Simulation summary

With PBEsol+D3, we obtain for Rb2KNaAu4Se2S2 (Imm2) an electron effective mass of 0.35 mₑ.
With WC, we obtain for scandium palladium arsenide (ScPdAs) (F4̄3m, cubic) a lowest optical phonon frequency at Γ (imaginary shown as negative) of 182.6 cm^-1.
Calculations on 33R-SiC (R3m) (-1.5% biaxial strain in the (0001) plane) with r2SCAN yield a strain perpendicular to the (0001) plane of 0.278 %.
Calculations on GaAlAsSb (R3m, rhombohedral) with PET-OMAD-S (machine-learned potential) yield a ΔHf of -0.19 eV atom⁻¹.
With r2SCAN+D4+SOC, we obtain for InB3P3Sb (R3m) a DOS near EF (about ±0.2 eV) of 0.118 states/eV per atom.
With PBEsol, we obtain for HfIn (P21/m) (remark: doubtful: it relaxed to a cell whose proportions differ from the given one's by over 8%) a DOS near EF (about ±0.2 eV) of 0.794 states/eV per atom, a ⟨vF⟩ of 4.013 10⁵ m/s, a free-carrier plasma energy averaged over all directions of 4.603 eV and a mean ρ0 × λ over crystal directions of 11.23 10⁻¹⁶ Ω m².
Calculations on Mn₂F₃I (Cm, monoclinic) with r2SCAN+rVV10 (remark: not the ground state) yield a volume per atom of 21.2 Å^3/atom.
With PBEsol, we obtain for ZrTiSi (P4/nmm) (remark: without LO-TO splitting) a maximum zone-center phonon frequency (no LO-TO splitting) of 357 cm^-1.
Calculations on Ge₂HfN₄ (R3m, rhombohedral) with r2SCAN yield a ΔHf of -0.49 eV atom⁻¹.
Calculations on B₄SbAs₃ (P4̄3m, cubic) with GLLB-SC yield a calculated band gap Eg of 1.46 eV.
With r2SCAN, we obtain for Cd3HgSb4As4 (R3m) (+4.5% biaxial strain in the (0001) plane) a volume per atom of 27.3 Å^3/atom.
With PBEsol, we obtain for barium zirconium lead oxide (Ba₂ZrPbO₆) (I4/m, tetragonal) a lowest optical phonon frequency at Γ (imaginary shown as negative) of 15.41 cm^-1, a direction-averaged optical dielectric constant of 5.288, a mean long-wavelength refractive index of 2.300 and a signed birefringence (nε − nω) of 0.025.
Calculations on tin cadmium zinc selenide (SnCdZn₆Se₈) (P4̄2m, tetragonal) with PBEsol yield a volume per atom of 24.7 Å^3/atom.
Calculations on cinnabar-type HgSe (P3221) (+3% biaxial strain in the (11-20) plane) with rVV10 yield a volume per atom of 28.6 Å^3/atom. Measurements on unstrained HgSe (F-43m) find a volume of 27.98 Å³/atom (diffraction).
Calculations on titanium niobium molybdenum germanide (Ti₃NbMoGe₃) (P4mm, tetragonal) with HSE12s yield a calculated band gap Eg of 0.00 eV.
With rVV10, we obtain for tin bismuth sulfide (SnBi₄S₇) (P3̄m1, trigonal) (+1.2% uniaxial deformation along [112̄0]) a lowest optical phonon frequency at Γ (imaginary shown as negative) of 17.39 cm^-1.